r2SCAN predicts that NaLi₂Au in Fm3̄m has a total magnetic moment per atom of 0.00 Bohr magnetons per atom.

r2SCAN predicts that BaCd₂Sb₂ in P3̄m1 has a total magnetic moment per atom of 0.00 Bohr magnetons per atom.

r2SCAN predicts that cubic boron monoarsenide in F4̄3m has a total magnetic moment per atom of 0.00 Bohr magnetons per atom.

r2SCAN+rVV10 gives lutetium monotelluride in P6̄m2 (remark: the magnetic order is undecided) a total magnetic moment per atom of 0.40 Bohr magnetons per atom.

r2SCAN predicts that YCu₂Al in Fm3̄m has a total magnetic moment per atom of 0.00 Bohr magnetons per atom.

r2SCAN+rVV10 gives LiSi6S in R-3m a total magnetic moment per atom of 0.00 Bohr magnetons per atom.

r2SCAN+rVV10 gives Hg2NbCl7 in I-4m2 a total magnetic moment per atom of 0.00 Bohr magnetons per atom.

r2SCAN predicts that Li₂TiN₂ in P3̄m1 has a total magnetic moment per atom of 0.00 Bohr magnetons per atom.

HSE06 gives Ba₂BiAlO₆ in Fm3̄m a total magnetic moment per atom of 0.00 Bohr magnetons per atom.

r2SCAN gives NaCrTe₂ in P3̄m1 (remark: the magnetic order is undecided) a total magnetic moment per atom of 0.00 Bohr magnetons per atom. Experiment gives NaCrTe2 (P-3m1) a saturation moment per atom of 0.65 μB (single crystal, in a saturating field, 2 K, SQUID magnetometry).

r2SCAN+rVV10 gives CaAlNbO₅ in C2/c a total magnetic moment per atom of 0.00 Bohr magnetons per atom.

r2SCAN+rVV10 predicts that KAu₄In₄ in P4₂/nmc has a total magnetic moment per atom of 0.00 Bohr magnetons per atom.